InNi4Sn7 (space group Amm2, orthorhombic)
functional: DFT (r2SCAN)
mean atomic volume: 18.6 Å³ per atom

fluorite CaF2, biaxial ε_∥ = +2%, (110) plane
functional: DFT (r2SCAN)
mean atomic volume: 13.7 Å³ per atom
measured: unstrained CaF2 (Fm-3m): volume 13.59 Å³/atom (diffraction)